Calculations on Ba2AcAu3Si3 (space group Amm2) with r2SCAN+rVV10 yield a volume of 26.1 Å³ per atom. Calculations on WNb₂O₇F (space group Cmmm) with r2SCAN+rVV10 yield a volume of 11.8 Å³ per atom. Calculations on Zn₂ThLa (space group P4/mmm) with r²SCAN yield a volume of 25.4 Å³ per atom. As measured, Be2B (Fm-3m) has a volume of 8.49 Å³/atom (diffraction). Calculations on antifluorite Be2B (space group Fm-3m) with PBE yield a volume of 8.0 Å³ per atom. With r2SCAN+rVV10, we obtain for PaTlOBr₄ (space group C2/m) a volume of 30.4 Å³ per atom. Measurements on YPO4 (I41/amd) find a volume of 11.94 Å³/atom (diffraction). With r²SCAN, we obtain for YPO4 (space group Cmcm) a volume of 13.4 Å³ per atom. Calculations on Zr3Ge (space group Pm-3n) with PBEsol yield a volume of 19.8 Å³ per atom. With r²SCAN, we obtain for SrGa2S4 (space group I-4) a volume of 24.5 Å³ per atom.